| formula | symmetry | case | method | result | measured |
|---|---|---|---|---|---|
| HfNbCN | R3m | - | DFT-r2SCAN | lattice constant a 3.181 Å; lattice constant c 15.71 Å | - |
| CuPt-ordered GaP0.5As0.5 | - | (11-20) surface plane, slab thickness = 7.8 Å | DFT-PBEsol | ionization potential 5.15 eV | - |
| Al2Cu | Immm | aluminum-site tin (Sn_Al), 1 of 18 replaced | DFT-PBEsol | lattice constant a 2.862 Å; lattice constant b 3.791 Å; lattice constant c 8.111 Å; mean distance from the doped site to its 12 nearest neighbours 2.824 Å; change in volume per atom 2.625 % | - |
| hcp Cu | - | (11-20) surface plane, slab thickness = 7.7 Å | DFT-PBE | surface energy 1.53 J/m² | Cu (Fm-3m): mean surface energy = 1.67 J/m² (solid-vapour, used for boundary data at 1065 C) |
| tetradymite-type Sb2SeTe2 | R-3m | sheet, 2 layers | PBE+D3(BJ) | calculated band gap 0.37 eV | bulk Sb2SeTe2 (R-3m): band gap = 0.34 eV (296 K, optical transmission) |
| ordered Sc0.5Al0.5N | C2/m | - | DFT (LDA) | calculated band gap 0.64 eV | - |
| HfGeTe4 | Cmc2_1 | - | HSE06@PBE | calculated smallest direct gap 1.026 eV | - |
| LiAuAsCl | Pmmn | (010) surface plane, slab thickness = 14.3 Å | PBE+D3(BJ) | work function 4.81 eV | - |